DFT results

YRu$_{2}$Ga$_{2}$C [No. 123]
functional: SevenNet-0 (machine-learned potential)
remark: without LO-TO splitting
highest Γ-point phonon frequency: 282 1/cm

Ag$_{2}$CuSbTe$_{4}$ [No. 121]
functional: PBEsol
remark: without LO-TO splitting
highest Γ-point phonon frequency: 180 1/cm

SrSi2-type barium disilicide, ε_[001] = +1.5%, uniaxial
functional: HSE06
remark: without LO-TO splitting
highest Γ-point phonon frequency: 365 1/cm
experimental value: BaSi2 (orthorhombic, Pnma): highest zone-centre phonon = 486 cm⁻¹ (film, Raman microscopy)

ordered PbSe$_{0.5}$Te$_{0.5}$ [No. 166], -1.5% (0001) biaxial strain
functional: GFN1-xTB (tight binding)
remark: without LO-TO splitting
highest Γ-point phonon frequency: 190 1/cm

Sc$_{2}$As [No. 129]
functional: PET-MAD-S 1.6 (machine-learned potential)
remark: without LO-TO splitting
highest Γ-point phonon frequency: 302 1/cm

Cs$_{2}$AuI [No. 166]
functional: r²SCAN
remark: without LO-TO splitting
highest Γ-point phonon frequency: 65 1/cm

WNi$_{2}$ [No. 71], biaxially strained by +2% in the (001) plane, cell otherwise fixed
functional: HSE06
remark: without LO-TO splitting
highest Γ-point phonon frequency: 261 1/cm

C54 RuAl$_{2}$
functional: PBEsol
remark: without LO-TO splitting
highest Γ-point phonon frequency: 470 1/cm

CN [Pnnm], -0.5% uniaxial strain along [010]
functional: optB88-vdW
remark: without LO-TO splitting
highest Γ-point phonon frequency: 1306 1/cm
experimental value: unstrained CN (Pbca): highest zone-centre phonon = 2340 cm⁻¹ (20 K, Raman spectroscopy)

AlB2-type ScB2 [P6/mmm], +3% uniaxial strain along [0001]
functional: PBEsol
remark: without LO-TO splitting
highest Γ-point phonon frequency: 783 1/cm

silver tungsten sulfide [No. 121], +3% [100] uniaxial strain, lateral dimensions fixed
functional: rVV10
remark: without LO-TO splitting
highest Γ-point phonon frequency: 426 1/cm

B1 indium arsenide, +1% (001) biaxial strain
functional: GFN1-xTB (tight binding)
remark: without LO-TO splitting
highest Γ-point phonon frequency: 209 1/cm
experimental value: unstrained InAs (zinc blende, F-43m): highest zone-centre phonon = 217.3 cm⁻¹ (300 K, Raman)

ordered Sc$_{0.25}$In$_{0.25}$Al$_{0.5}$N [No. 160]
functional: PET-OMat-S (machine-learned potential)
remark: without LO-TO splitting
highest Γ-point phonon frequency: 694 1/cm

AlBr2I [P-1], at 6 GPa
functional: LDA
remark: without LO-TO splitting
highest Γ-point phonon frequency: 440 1/cm

ScSb$_{2}$Se$_{2}$S$_{2}$Br [No. 12], +2% [010] uniaxial strain, lateral dimensions fixed
functional: rVV10
remark: without LO-TO splitting
highest Γ-point phonon frequency: 268 1/cm

Pd$_{5}$In$_{7}$ [No. 107]
functional: PBEsol
remark: without LO-TO splitting
highest Γ-point phonon frequency: 208 1/cm